crystal  space group  system  functional  remark  result  experimental value
BaMgW2O8  I-4m2, #119  -  r2SCAN  doubtful  hole mass (harmonic mean over directions) 2.103 m_e  -
Tl2TeS4  I4/m  -  r2SCAN  -  volume 27.9 Å³ per atom  -
K2CdBr2Cl2  C2/m  -  LDA  doubtful: the cell and its end members may not have kept one structure  energy of mixing from K2CdBr4 and K2CdCl4 in the C2/m structure 8.745 meV/atom  -
BaSrAuP  F-43m, #216  -  MACE-MPA-0 (machine-learned potential)  -  longitudinal speed of sound in a polycrystal 2.999 km/s; transverse speed of sound in a polycrystal 1.656 km/s; elastic Debye temperature 178.2 K  -
Ga2AlPAs2  Imm2, #44  -  OFR2  -  calculated smallest direct gap 1.319 eV  -
CuAgB2S2Se2  C2, #5  (010) plane strained biaxially by -0.8%  PBEsol  -  volume 16.0 Å³ per atom  -
In5AsSb4  R3m, #160  -  PET-OMAD-S (machine-learned potential)  -  volume 33.3 Å³ per atom  -
ZnHgO2  C2/c, #15  -4.5% biaxial (001) strain at constant perpendicular cell length  HSE06  -  calculated band gap 2.57 eV  -
MgCdS2  P-4m2  -3.6% biaxial strain in the (001) plane  PBEsol  -  volume 23.0 Å³ per atom  -
Mg6Te5S  P31m, #157  -  PBEsol  -  static dielectric constant 8.0  -
Cd5S3Se2  Immm  -  HSE06  doubtful: it includes the strain energy of another functional's geometry  formation energy -0.63 eV per atom  -
TiNb5N6  R32, #155  -  SCAN  -  density of states within about 0.4 eV of the Fermi level 0.328 states/eV per atom  -
SnSe  P3m1  -  rev-vdW-DF2  -  volume 29.8 Å³ per atom  SnSe (Fm-3m): volume 27.27 Å³/atom (diffraction)
Mg4Sn3GeN8  P1  -  PBEsol  -  hole mass (harmonic mean over directions) 0.458 m_e; shear modulus (Hill average) 65.47 GPa; Young's modulus (Hill average) 168.7 GPa; highest zone-centre vibration of the computed cell 692.9 cm⁻¹; energy of mixing from MgGeN2 and MgSnN2 in the Pna21 structure 8.551 meV/atom; Poisson's ratio (Hill average) 0.288  -
HfZr4  Immm, #71  (010) plane strained biaxially by +1%  r2SCAN  -  lattice constant a 3.165 Å; lattice constant b 5.045 Å; lattice constant c 14.55 Å; density 7.768 g/cm³; mean distance to the nearest neighbour 2.970 Å; shortest distance from Zr to its first shell of neighbours 2.909 Å  -
GaAl2P2Sb  P3m1, #156  -  PBEsol  -  volume 23.0 Å³ per atom  -